Calculated properties

Calculations on Al2Cu2SeSTe2 [#5] with r²SCAN yield a formation energy from the elements of -0.60 eV atom⁻¹.

With HSE06+D3(BJ), we obtain for LuH2Br [#166] a lowest Γ-point phonon frequency excluding acoustic modes (imaginary reported as negative) of 48.13 1/cm.

With PBEsol, we obtain for Pt2BaB2C [#139] a calculated bandgap of 0.00 eV.

Experiment gives unstrained Zn2KBO3Cl2 (R32) an optical gap of 6.39 eV (UV absorption). With PBE0, we obtain for Zn2KBO3Cl2 [#155] (biaxially strained by +1.5% in the (0001) plane) a calculated bandgap of 6.30 eV.

With LDA, we obtain for Zr2CN4 [#164] an elastic stiffness constant C13 of 124.2 GPa, an elastic stiffness constant C33 of 341.1 GPa, an elastic stiffness constant C44 of 10.51 GPa, a Poisson's ratio (Hill) of 0.419, a vL (polycrystal) of 6.693 km s⁻¹ and a transverse sound velocity vt of the polycrystalline aggregate of 2.493 km s⁻¹.

Calculations on Al2In3Sc3N8 [#10] (uniaxial strain ∥ [010]: -2%) with PBEsol yield a calculated bandgap of 1.87 eV.

Calculations on CuPd4La [#65] with PBEsol yield a formation energy from the elements of -0.55 eV atom⁻¹.

Calculations on Mo3WN4 [#35] with OFR2 yield an electronic density of states near the Fermi level (within about 0.2 eV) of 0.554 states/eV per atom.

Calculations on Rb4HCl2Br [#10] (lattice fixed to that of Cs4HCl2Br) with PBEsol yield a calculated bandgap of 2.92 eV.

Calculations on CuAuSn [I4/mmm] (+3% uniaxial strain along [110]) with PBEsol yield a lowest Γ-point phonon frequency excluding acoustic modes (imaginary reported as negative) of 23.22 1/cm.

Calculations on kesterite copper zinc germanium sulfide (biaxially strained by +1% in the (100) plane) with r²SCAN yield a strain energy of 1.176 meV atom⁻¹ and an average in-plane stress (tensile positive) of 1.006 GPa.

Calculations on Ag5Nb [#123] with HISS yield an incompressibility of 107 GPa.

With optB86b-vdW, we obtain for Pd2V2C [#166] a formation energy from the elements of -0.43 eV atom⁻¹.

Calculations on GeSi6C [#111] with vdW-DF2 yield an electronic density of states near the Fermi level (within about 0.2 eV) of 0.028 states/eV per atom.

Calculations on L10 titanium aluminide (uniaxial strain ∥ [001]: -2%) with BEEF-vdW (remark: without LO-TO splitting) yield a maximum zone-center phonon frequency (no LO-TO splitting) of 321 1/cm.

With rVV10, we obtain for Ag3ScIn2Se6 [C2/m] a calculated bandgap of 0.64 eV.

With PBEsol, we obtain for SrPt3Ga4 [P4/mmm] a formation energy from the elements of -0.71 eV atom⁻¹.

With PBEsol, we obtain for SnSe2 [Pa-3] (remark: without LO-TO splitting) a maximum zone-center phonon frequency (no LO-TO splitting) of 233 1/cm.

With G0W0+BSE, we obtain for ScAl3N4 [Amm2] (+1% biaxial strain in the (010) plane) a real part of the complex refractive index at 589 nm with excitonic effects of 2.337.

With PBEsol, we obtain for Mg2YNbO6 [R3] (on the lattice of Mg2ScNbO6) a lowest Γ-point phonon frequency excluding acoustic modes (imaginary reported as negative) of 176.9 1/cm, a mean electronic dielectric constant ε∞ of 4.405, a static refractive index n(0) averaged over directions of 2.099 and a ne − no of -0.050.

Calculations on Ta2ZrNbN4 [#25] with r²SCAN yield a resistivity ρ at 300 K of 31.3 μΩ-cm.

Calculations on ZrCo2Ge2 [#139] (biaxially strained by +0.8% in the (110) plane) with r²SCAN yield an out-of-plane strain normal to (110) of -0.511 %.

With HSE06, we obtain for AgZnCaBa [#38] a calculated bandgap of 0.00 eV.

Calculations on WNb3 [#223] with WC yield an electronic density of states near the Fermi level (within about 0.4 eV) of 1.208 states/eV per atom.

With PBEsol, we obtain for CaRb2F4 [#139] a Hill shear modulus of 19.07 GPa, an E_VRH of 49.23 GPa, an elastic stiffness constant C11 of 84.78 GPa, an elastic stiffness constant C12 of 13.28 GPa and an elastic stiffness constant C13 of 20.79 GPa.

With HSE12s+SOC, we obtain for GaNi4La [#65] a mean atomic volume of 14.6 Å³ per atom.

Calculations on SiC [P42/mnm] (-0.8% biaxial strain in the (001) plane) with WC yield a strain energy of 2.388 meV atom⁻¹ and an average in-plane stress (tensile positive) of -3.752 GPa.

Calculations on AuBiOTe [Cmme] (at 3 GPa) with r²SCAN yield a mean atomic volume of 21.1 Å³ per atom.

Calculations on GaIr2Hf [#139] with r²SCAN (remark: without LO-TO splitting) yield a maximum zone-center phonon frequency (no LO-TO splitting) of 197 1/cm.

With HSE06, we obtain for MgHg4S3Te2 [I-4m2] a calculated bandgap of 0.66 eV.

Calculations on Sn4Cu2In [#166] (biaxially strained by -2% in the (11-20) plane) with PBEsol yield an electronic density of states near the Fermi level (within about 0.2 eV) of 0.381 states/eV per atom, a strain energy of 4.591 meV atom⁻¹ and an average in-plane stress (tensile positive) of -1.598 GPa.

Calculations on vacancy-ordered double perovskite cesium hexabromostannate with DD-r²SCANH yield a calculated Eg (direct) of 3.882 eV.